Computed values

Within r2SCAN, LaNb2Co9 (R-3m, no. 166) is found to have a 3d-projected electron count per Co site in the occupied bands of 7.7 and a cobalt 3d band centre (filled states only, Fermi level at zero) of -2.70 eV. Tin-119 Mössbauer spectra of SrAgSn3 (I4mm, no. 107) was studied in r2SCAN, where its ⟨δ⟩ relative to CaSnO3 or SnO2 equals 2.29 mm/s. Within r2SCAN, LaCuSi2 (Cmcm, no. 63) is found to have a ρ × λ (worst axis) of 45.2 ×10⁻¹⁶ Ω m². Al2Te3 (Cc, no. 9) was studied in r2SCAN+rVV10, where its effective hole mass along a direction tilted 12° from the c axis equals 0.40 m₀, its valence-band hole effective mass at an angle of 12° to the reciprocal axis a* equals 1.6 m₀ and its hole effective mass along b equals 4.4 m₀. Nb2PdTe6 (C2/m, no. 12) was studied in HSE06, where its computed band gap including spin-orbit coupling equals 0.00 eV. LaScCu2Sn2 (P-3m1, no. 164) was studied in r2SCAN, where its bare conduction-electron plasma energy Ep equals 2.80 eV, its lowest unscreened intraband plasma energy over electric-field directions equals 1.93 eV, its energy of the lowest plasmon mode equals 13.16 eV, its total solar absorptance of an opaque surface equals 52 %, its light transmittance τv of a 10 nm layer equals 29 % and its hyperbolic bandwidth equals 0.00 eV. Within r2SCAN, MgNbFeIr (F-43m, no. 216) is found to have a 4d-projected electron count per Nb site in the occupied bands of 4.5, a niobium 4d band centre (filled states only, Fermi level at zero) of -2.80 eV, a 3d-projected electron count per Fe site in the occupied bands of 6.8, an iron 3d band centre (filled states only, Fermi level at zero) of -2.21 eV, a 5d-projected electron count per Ir site in the occupied bands of 8.1 and an iridium 5d band centre (filled states only, Fermi level at zero) of -3.34 eV. Zr3Rh (Cmcm, no. 63) was studied in r2SCAN, where its hyperbolic bandwidth equals 0.00 eV and its mean interband ε″ (800–2500 nm) equals 53. Within r2SCAN, CuCl-IV is found to have a V/N of 17.3 Å³/atom. Experiment gives CuCl (P63mc) a volume of 21.25 Å³/atom (diffraction). Rb2AgRhF6 (Fm-3m, no. 225) was studied in r2SCAN, where its V/N equals 16.3 Å³/atom. Within r2SCAN+rVV10, PtAu3Bi6 (P21/c) is found to have a V/N of 26.0 Å³/atom. Within r2SCAN+rVV10, UP2Se6 (P4_2/m, no. 84) is found to have a shortest P–Se bond length of 2.18 angstrom and a shortest U–Se bond length of 2.87 angstrom. La2Zr3Zn2 (R3m) was studied in r2SCAN (remark: metallic, and in good metals electrons carry most of the heat), where its ratio of bulk modulus to shear modulus equals 2.00, its longitudinal elastic wave velocity (vl) equals 4.02 km s⁻¹, its transverse elastic wave velocity vt equals 2.20 km s⁻¹, its average elastic wave velocity vm equals 2.45 km s⁻¹, its Debye temp. equals 250 K and its amorphous limit of the lattice thermal conductivity equals 0.55 W/(m K). Within r2SCAN, MgPt3B (C2, no. 5) is found to have a bare conduction-electron plasma energy Ep of 2.86 eV, a lowest unscreened intraband plasma energy over electric-field directions of 2.46 eV, an energy of the lowest plasmon mode of 17.16 eV, a plasmonic quality factor −ε1/ε2 at 633 nm of 0.04, a total solar absorptance of an opaque surface of 42 % and a light transmittance τv of a 10 nm layer of 23 %. Within r2SCAN, Ba2YTaO6 (C2/m, no. 12) is found to have a density of 7.05 g/cm^3. Within r2SCAN, MnCoAlSi (Pmmm, no. 47) is found to have a total magnetic moment per atom of 0.19 Bohr magnetons per atom.